We ran SevenNet-l3i5+D3(BJ) (machine-learned potential) on ordered Ba0.5Ca0.5F (space group No. 166) (uniaxially strained by -0.8% along [11-20]) and found that its lowest zone-centre optic mode frequency (negative when imaginary) is 89.16 cm-1.
We ran SOGGA on Ta4 W1 (space group No. 166) (uniaxially strained by -1.5% along [11-20]) and found that its V/N is 17.1 Å³ per atom.
We ran r2SCAN meta-GGA on Li2ZnSnS2Se2 (space group C2) (remark: doubtful) and found that its reciprocal of the direction-averaged inverse hole effective mass is 0.649 mₑ.
When Nb3 O10 V1 (space group No. 6) is calculated with rVV10 (remark: doubtful), the me* is 1.23 mₑ.
We ran HSE06 hybrid DFT on Cd2 Ge2 P3 Sb1 (space group No. 5) and found that its V/N is 24.5 Å³ per atom.
When In1 Ru3 Sc4 (space group No. 123) is calculated with HSE06 hybrid DFT (remark: doubtful: it includes the strain energy of another functional's geometry), the formation enthalpy is -0.69 eV atom⁻¹.
When Ir1 O4 Ta1 (space group No. 109) is calculated with r2SCAN meta-GGA (remark: without LO-TO splitting), the top zone-centre optical mode is 842 cm-1.
When La2H2ClI3 (space group P3m1) is calculated with r2SCAN+D3(BJ), the reciprocal of the direction-averaged inverse hole effective mass is 1.850 mₑ.
We ran SCAN+rVV10 on Cr1 W1 Zr4 (space group No. 123) and found that its total magnetic moment per atom is 0.48 Bohr magnetons per atom.
When Ba2 In2 O5 (space group No. 12) is calculated with HSE06 hybrid DFT, the calculated band gap is 3.18 eV. Measurements on Ba2 In2 O5 (Ima2) find an optical gap of 2.94 eV (at an unstated temperature, by diffuse reflectance spectroscopy, on a polycrystal).
When Br1 Pb4 Sb1 Se2 (space group No. 139) is calculated with r2SCAN meta-GGA, the calculated band gap is 0.00 eV.
When Cs2CN2 (space group C2/m) is calculated with HSE06 hybrid DFT, the formation enthalpy is -0.45 eV atom⁻¹.
When GaAl4P2As3 (space group I-4m2) is calculated with PET-MAD-S 1.6 (machine-learned potential), the lowest zone-centre optic mode frequency (negative when imaginary) is 75.74 cm-1.
When Ag1 Ba2 Cu1 Sb2 (space group No. 187) (keeping the Ba2AgCuAs2 lattice) is calculated with r2SCAN meta-GGA, the electronic density of states near the Fermi level (within about 0.2 eV) is 0.101 states/eV per atom.
We ran r2SCAN meta-GGA on Cs1 Ge1 Se3 (space group No. 2) (remark: without LO-TO splitting) and found that its top zone-centre optical mode is 315 cm-1.
We ran TASK on As1 B2 In4 N4 P1 (space group No. 8) and found that its calculated band gap is 0.27 eV.
When RuCuGaAl (space group F-43m) is calculated with r2SCAN meta-GGA, the calculated band gap is 0.00 eV.
When Mg2Zn3S2SeTe2 (space group Cm) is calculated with PBEsol+D3(BJ), the V/N is 24.4 Å³ per atom.
We ran HSE06 hybrid DFT on Cd1 Se1 (space group No. 160) (uniaxially strained by -3% along [1-100]) and found that its V/N is 28.7 Å³ per atom. Experimentally, unstrained Cd1 Se1 (P63mc) has a volume of 28.05 Å³/atom (diffraction).
When MgPtO3 (space group R3c) is calculated with HSE06 hybrid DFT, the calculated band gap is 2.84 eV.
We ran PET-MAD-S 1.6 (machine-learned potential) on SrAu2MgGe (space group Imm2) (remark: without LO-TO splitting) and found that its top zone-centre optical mode is 248 cm-1.
When Ag2 Co1 In1 Pd1 (space group No. 156) ((0001) in-plane biaxial strain of +1.6%) is calculated with MACE-MPA-0 (machine-learned potential), the energy difference ΔE with respect to the unstrained lattice is 4.366 meV/atom and the average in-plane normal stress (+ tensile, − compressive) is 2.337 GPa.
When Ta1 Zr2 (space group No. 191) is calculated with r2SCAN+D3(BJ)-ATM, the electronic density of states near the Fermi level (within about 0.2 eV) is 1.166 states/eV per atom and the average vF is 3.493 10⁵ m/s.
When Cd1 Se1 Te1 Zn1 (space group No. 25) ((001) in-plane biaxial strain of +2%) is calculated with PET-MAD-S 1.6 (machine-learned potential), the energy difference ΔE with respect to the unstrained lattice is 3.703 meV/atom and the average in-plane normal stress (+ tensile, − compressive) is 1.029 GPa.
When Cu1 S1 (space group No. 186) is calculated with AM05, the electronic density of states near the Fermi level (within about 0.4 eV) is 0.785 states/eV per atom.
When LiO (space group P42/mmc) is calculated with DFT (PBEsol), the formation enthalpy is -1.11 eV atom⁻¹. Experiment gives Li2O2 (P63/mmc) a formation enthalpy of -634.3 kJ/mol (298.15 K).
When Ce1 Cl6 Cs1 Li2 (space group No. 148) is calculated with DFT (PBEsol), the lowest zone-centre optic mode frequency (negative when imaginary) is 36.68 cm-1.
When Sc2FeCuCo4C2 (space group I4/mmm) (at 2 GPa) is calculated with HSE06 hybrid DFT, the calculated band gap is 0.00 eV.
When Au2 Cu1 Nb3 Zn6 (space group No. 65) (-3.6% [010] uniaxial strain, lateral dimensions fixed) is calculated with r2SCAN meta-GGA, the electronic density of states near the Fermi level (within about 0.4 eV) is 0.372 states/eV per atom and the uniaxial stress (+ tensile, − compressive) is -7.467 GPa.
We ran PET-OMAD-S (machine-learned potential) on Li1 Nb1 S3 (space group No. 38) and found that its formation enthalpy is -0.82 eV atom⁻¹.
We ran DFT (PBEsol) on Cd3 Mg1 S2 Se2 (space group No. 6) and found that its formation enthalpy is -0.77 eV atom⁻¹.
We ran PET-OMAD-S (machine-learned potential) on Rh5Ru (space group P4/mmm) and found that its elastic stiffness coefficient c44 is 205.2 GPa, its Poisson's ratio νH in the Hill approximation is 0.231, its longitudinal sound speed in the polycrystalline material is 6.478 km s⁻¹, its polycrystalline transverse sound velocity is 3.833 km s⁻¹ and its θD^el is 531.5 K.